Computed values

formula & symmetry & case & theory & remark & result & measured \\
\hline
RbKNaSb & F-43m & - & PBEsol & doubtful & static dielectric constant 17 & - \\
rhombohedral tetraaluminium tricarbide & R-3m & (10-10)-plane biaxial strain: +2%, cell clamped out of plane & PBEsol & - & energy relative to the unstrained cell 11.01 meV/atom; mean in-plane stress, positive in tension 7.406 GPa & - \\
NiPtAl4 & P4/mmm & - & HSE06 & doubtful & highest zone-centre vibration of the computed cell 358.8 cm⁻¹ & - \\
TiMo3 & P4/mmm & - & AM05+SOC & - & density of states within about 0.2 eV of the Fermi level 0.821 states/eV per atom & - \\
TiNb2Pt & Ama2 & - & HISS & - & calculated band gap 0.0 eV & - \\
PbGaAlSe4 & P4/nbm & on the lattice of PbGaAlS4 & B3LYP & without LO-TO splitting & highest zone-center phonon frequency 409 cm⁻¹ & - \\
In2Al2N3As & Cm & - & LDA & doubtful: it includes the strain energy of another functional's geometry & formation energy -0.5 eV per atom & - \\
ordered MgAl1.5In1.5 & C222 & - & LDA & - & volume 20 Å³ per atom & - \\
Rb2YBiS4 & P2/m & at p = 4 GPa & HSE06 & - & volume 26 Å³ per atom & - \\
PoGa2S4 & I4/m & - & r2SCAN & - & density 4.545 g/cm³; mean distance to the nearest neighbour 2.365 Å; lattice constant a 7.523 Å; lattice constant c 6.155 Å; mean distance from the S site to its 2 nearest neighbours 2.298 Å & - \\
Al6P2As3Sb & Pmm2 & - & r2SCAN & - & lowest optical phonon at the zone centre (negative if imaginary) 64.57 cm⁻¹; mean lattice thermal conductivity at 300 K 33.57 W/(m K); mean lattice thermal conductivity at 300 K with a single isotope of each element 33.84 W/(m K) & - \\
B6NP5 & P3m1 & - & HSE06 & - & calculated band gap 1.7 eV & - \\
KI2 & C2/m & - & HSE06 & - & highest zone-centre vibration of the computed cell 148.8 cm⁻¹ & - \\
Sb2O3 & P21/c & - & HSE06+D3(BJ) & without LO-TO splitting & highest zone-center phonon frequency 687 cm⁻¹ & Sb2O3 (Pccn): highest zone-centre phonon 683 cm⁻¹ (by Raman scattering) \\
ScAu4Al & F-43m & - & PBEsol & - & density of states within about 0.2 eV of the Fermi level 0.310 states/eV per atom; shear modulus (Hill average) 34.64 GPa; Young's modulus (Hill average) 95.91 GPa; elastic constant C11 164.2 GPa; elastic constant C12 125.5 GPa; elastic constant C44 51.17 GPa & - \\
ordered Sc0.75Al0.25N & Pm-3m & +3% (001) biaxial strain & rMS-RPBEl & - & energy relative to the unstrained cell 23.25 meV/atom; mean in-plane stress, positive in tension 11.06 GPa & - \\
ZrNH & F-43m & - & r2SCAN & without LO-TO splitting & highest zone-center phonon frequency 1156 cm⁻¹ & - \\
KLiTl2O2 & Cm & - & PBEsol & - & transverse speed of sound in a polycrystal 1.352 km/s; elastic Debye temperature 162.4 K & - \\
MgAg2SnTe4 & I-4 & uniaxial strain ∥ [100]: -1.2% & HSE06 & - & volume 34 Å³ per atom & - \\
InAl4N4Sb & R3m & - & LAK & - & density of states within about 0.2 eV of the Fermi level 0.105 states/eV per atom & - \\
LaIrGe3 & I4mm & - & mBEEF & - & density of states within about 0.2 eV of the Fermi level 0.283 states/eV per atom & - \\
Li3BrI2 & Imm2 & - & PBEsol & - & volume 29 Å³ per atom & - \\
K2FeGeTe4 & I-42m & - & r2SCAN & doubtful: the gap is so narrow that the bands may be inverted & mean electron effective mass 0.42 electron masses & - \\
CsNaSn2O3 & C2 & - & PBEsol & - & formation energy -1.4 eV per atom & - \\
zincblende magnesium selenide & - & - & B1WC & - & calculated band gap 3.5 eV & band gap 4.0 eV (zincblende) \\
YGa3 & Pm-3m & - & SCAN & - & density of states within about 0.2 eV of the Fermi level 0.392 states/eV per atom; mean Fermi velocity 7.958 10⁵ m/s & - \\
In2Al2SbAs3 & P-4m2 & uniaxial strain ∥ [001]: -1.5% & MACE-MPA-0 (machine-learned potential) & - & volume 28 Å³ per atom & - \\
Hf3SSe4Te & P3m1 & uniaxial strain ∥ [11-20]: -1% & rVV10 & - & density of states within about 0.2 eV of the Fermi level 0.200 states/eV per atom; energy relative to the unstrained cell 0.840 meV/atom; uniaxial stress, positive in tension -0.927 GPa & - \\
RbKS & P4/nmm & - & HSE06 & - & calculated band gap 3.1 eV & - \\
Zr2N2Te & P63/mmc & +2% biaxial strain in the (0001) plane & PBEsol & - & density of states within about 0.2 eV of the Fermi level 0.109 states/eV per atom; energy relative to the unstrained cell 11.45 meV/atom; mean in-plane stress, positive in tension 5.403 GPa & - \\
Cd4Hg2STe5 & P3m1 & - & HSE06 & - & volume 34 Å³ per atom & - \\
RbScS2 & P6_3/mmc & - & PBEsol & - & static dielectric constant 14 & - \\